Formula  Space group  Case  Method  Remark  Result  experiment
ordered VPtSe2.5Te1.5  P3m1, #156  -  rVV10+SOC  doubtful: the average over energy may be far from the value at the Fermi level itself, and can even change the other way  DOS near EF (about ±0.4 eV) 0.600 states/eV per atom  -
PtAuAg10  Cm  -  DFT (r2SCAN)  -  DOS near EF (about ±0.4 eV) 0.275 states/eV per atom  -
CaHgGe  Pnma, #62  -  SCAN  -  DOS near EF (about ±0.4 eV) 0.268 states/eV per atom  -
VW3Se7Te  P3m1, #156  -  rVV10  -  DOS near EF (about ±0.4 eV) 0.182 states/eV per atom; spin polarization around the Fermi energy -14.71 %; maximum local spin moment 0.818 μB  -
HfTi2PdNi3P4  Pm, #6  -  rev-vdW-DF2  -  DOS near EF (about ±0.4 eV) 0.387 states/eV per atom  -
TaNb2Ni2Al7  Cm, #8  at 8 GPa  AM05  -  DOS near EF (about ±0.4 eV) 0.583 states/eV per atom  -
ordered LaZn0.25Cd0.5Hg0.25Si  C2, #5  at 6 GPa  r2SCAN-L  -  DOS near EF (about ±0.4 eV) 0.581 states/eV per atom  -
Ru2Ag2Co  R3m, #160  spins up-up-down  BEEF-vdW  -  DOS near EF (about ±0.4 eV) 1.010 states/eV per atom; spin polarization around the Fermi energy -7.17 %; maximum local spin moment 1.693 μB; ΔE with respect to the parallel-spin start -0.770 meV per Co atom  -
Zr4MoGa3  I4/mcm, #140  at 8 GPa  DFT (r2SCAN)  -  DOS near EF (about ±0.4 eV) 0.826 states/eV per atom  -
ordered Ni2Si0.5Ge0.5  Pmn21, #31  -  DFT (r2SCAN)  -  DOS near EF (about ±0.4 eV) 0.405 states/eV per atom; polycrystalline shear modulus in the Voigt-Reuss-Hill approximation 61.23 GPa; E_VRH 166.3 GPa; Voigt-Reuss-Hill Poisson ratio ν_VRH 0.358; aggregate compressional wave velocity VP 5.762 km/s; isotropic aggregate VS 2.710 km/s  -
Ge8SiC7  P3m1, #156  +1.6% biaxial strain in the (0001) plane, other dimensions held  r2SCAN+rVV10  -  DOS near EF (about ±0.4 eV) 0.224 states/eV per atom; strain energy 5.489 meV/atom; mean in-plane stress σ∥ (positive = tensile) 4.204 GPa  -
TaMoNiAl9  R3  -  rMS-RPBEl  -  DOS near EF (about ±0.4 eV) 0.454 states/eV per atom  -
Li2RuO3  Immm  -  DFT (PBEsol)  -  DOS near EF (about ±0.4 eV) 0.463 states/eV per atom; spin polarization around the Fermi energy -7.36 %; maximum local spin moment 0.482 μB  -
ZrFe6P4  P-6m2, #187  -  DFT (r2SCAN)  -  DOS near EF (about ±0.4 eV) 0.580 states/eV per atom  -
Pb4Ge7C5  Pm, #6  -  vdW-DF-C09  -  DOS near EF (about ±0.4 eV) 0.282 states/eV per atom  -
LuPd3Au  P-1, #2  -  vdW-DF-cx  -  DOS near EF (about ±0.4 eV) 0.530 states/eV per atom  -
Nb3VAs4Te4  C2, #5  -  DFT (PBEsol)  -  DOS near EF (about ±0.4 eV) 0.733 states/eV per atom; spin polarization around the Fermi energy 13.76 %; maximum local spin moment 0.823 μB  -
Fe5Co6Pb  Immm, #71  -  hybrid DFT (HSE06)  -  DOS near EF (about ±0.4 eV) 0.114 states/eV per atom; spin polarization around the Fermi energy 83.04 %; maximum local spin moment 3.325 μB  -
Ta2Cr2AlC3  P63/mmc, #194  +1% biaxial strain in the (0001) plane, other dimensions held  DFT (r2SCAN)  -  DOS near EF (about ±0.4 eV) 0.242 states/eV per atom; spin polarization around the Fermi energy -5.24 %; maximum local spin moment 1.748 μB  -
Pd8Ga2Bi  C2/m  -  r2SCAN+SOC  -  DOS near EF (about ±0.4 eV) 0.407 states/eV per atom  -
Zr3ScS4  Pm-3m, #221  -  AM05  -  DOS near EF (about ±0.4 eV) 0.641 states/eV per atom  -
MnTe2 (manganese ditelluride)  Fd-3m, #227  -  r2SCAN+rVV10  -  DOS near EF (about ±0.4 eV) 0.397 states/eV per atom; maximum local spin moment 3.623 μB; energy relative to the R-3m phase 4.28 meV/atom  MnTe2 (Pa-3): ordered moment 4.28 μB (for Mn, 4 K, neutron diffraction)
Sc9In2GaN3  P-3m1, #164  on the lattice of Ti9In2GaN3  DFT (PBEsol)  -  DOS near EF (about ±0.4 eV) 0.356 states/eV per atom  -
Y2Co3RhB4C2  C222  -  DFT (LDA)  doubtful: the average over energy may be far from the value at the Fermi level itself, and can even change the other way  DOS near EF (about ±0.4 eV) 0.695 states/eV per atom  -